[HSE06] Ga4Al3P7 (R3m): calculated band-gap energy = 2.13 eV
[LDA] Li3TaO4 (C2/m), -1% biaxial strain in the (001) plane: calculated band-gap energy = 2.39 eV [measured: unstrained Li3TaO4 (alloy, Fm-3m): band gap 4.65 eV]
[vdW-DF3-opt1] BVO4 (I-4): calculated band-gap energy = 2.94 eV
[HSE12] TiGaSi (Cmcm): calculated band-gap energy = 0.00 eV
[r2SCAN-L] MnFe2Ni (I4/mmm), (001) in-plane biaxial strain of -1%: calculated band-gap energy = 0.00 eV
[rVV10] In3AlS6 (Cm), P = 6 GPa (remark: doubtful: two programs disagree under rVV10): calculated band-gap energy = 0.26 eV
[BLYP] Ba2SnSbO6 (Fm-3m): calculated band-gap energy = 0.00 eV
[sX-LDA] KSrI3 (Cmcm), P = 4 GPa: calculated band-gap energy = 3.90 eV